First-principles data

compound & space group & case & functional & remark & result & expt. \\
\hline
CdZn3Se4 & R3m & - & DFT (PBEsol) & - & electron effective mass 0.09 electron masses & - \\
CoAuZn2 & P4/mmm & - & PET-OMat-S (machine-learned potential) & - & formation energy -0.10 eV per atom & - \\
Au3Bi2PS6 & #164 & - & DFT (PBE) & - & density 8.346 g/cm³; mean distance to the nearest neighbour 2.704 Å; lattice constant a 3.905 Å; lattice constant c 18.56 Å; mean distance from the Au site to its 6 nearest neighbours 2.703 Å & - \\
BaCdPb2 & #38 & - & LAK & - & density of states within about 0.2 eV of the Fermi level 0.381 states/eV per atom; mean Fermi velocity 6.239 10⁵ m/s & - \\
W2RuFe3 & #40 & +1% (010) biaxial strain & DFT (PBEsol) & doubtful & density of states within about 0.4 eV of the Fermi level 1.143 states/eV per atom; spin polarisation near the Fermi level 6.64 %; largest spin moment on one atom 1.310 μB; energy relative to the unstrained cell 3.810 meV/atom; mean in-plane stress, positive in tension 5.086 GPa & - \\
InGaSb2 & Pmn21 & - & PBEsol0 & - & computed smallest direct gap 0.935 eV & Ga0.5In0.5Sb (alloy, F-43m): band gap 0.43 eV \\
manganese selenide & #166 & under 6 GPa & BLYP & - & volume 19.2 Å³ per atom & MnSe (P63mc) at ambient pressure: volume 24.70 Å³/atom (diffraction) \\
Nb4MoN5 & #166 & under 10 GPa & DFT (PBEsol) & - & volume 10.1 Å³ per atom & - \\
NiCu2Al6 & #164 & - & r2SCAN meta-GGA & - & density of states within about 0.2 eV of the Fermi level 0.314 states/eV per atom & - \\
RbN2 & #139 & +1.5% (100) biaxial strain & DFT (PBEsol) & - & lowest optical phonon at the zone centre (negative if imaginary) 164.2 cm⁻¹ & - \\
ordered Hg0.5Zn0.5S & #8 & +1.5% (010) biaxial strain & r2SCAN meta-GGA & - & volume 23.0 Å³ per atom & - \\
In2AlN2As & #156 & - & DFT (PBEsol) & - & formation energy -0.27 eV per atom & - \\
Ca4ZnO5 & #139 & -3% uniaxial deformation along [001] & rigid-ion Morse (force field) & - & volume 12.7 Å³ per atom & - \\
stishovite (SiO2) & P42/mnm & - & r2SCAN meta-GGA & - & computed smallest direct gap 6.483 eV & optical gap 8.75 eV (single crystal, 290 K, optical absorption threshold) \\
TiMoAl4 & #38 & - & DFT (PBE) & - & formation energy -0.30 eV per atom & - \\
orthorhombic nickel monosilicide & #62 & -1.2% (001) biaxial strain & DFT (PBEsol) & - & longest distance from Ni to its first shell of neighbours 2.681 Å; strain normal to the (001) plane 1.305 % & - \\
CuCd2ZnO4 & #6 & - & DFT (PBE) & - & formation energy -0.89 eV per atom & - \\
Mn2VSbTe5 & - & 2D slab & MS2 & - & computed band gap 0.00 eV & - \\
MgCd4Zn3O8 & Pm & +1.2% uniaxial strain along [001] & r2SCAN meta-GGA & - & electron effective mass 0.15 electron masses & - \\
WMoN2 & P3m1 & -0.8% biaxial strain in the (0001) plane & DFT-LDA & - & density of states within about 0.2 eV of the Fermi level 0.356 states/eV per atom & - \\
TiSi2C3 & #156 & - & r2SCAN meta-GGA & doubtful: it includes the strain energy of another functional's geometry & formation energy -0.26 eV per atom & - \\
MgScS2I & #119 & - & PET-MAD-S 1.6+D3(BJ) (machine-learned potential) & - & bulk modulus 54 GPa & - \\
In4N3As & #38 & -1% (010) biaxial strain & GFN1-xTB (tight binding) & - & energy relative to the unstrained cell 1.087 meV/atom; mean in-plane stress, positive in tension -0.894 GPa & - \\
InGa2As2Sb & #119 & - & PET-OMat-S (machine-learned potential) & - & formation energy -0.21 eV per atom & - \\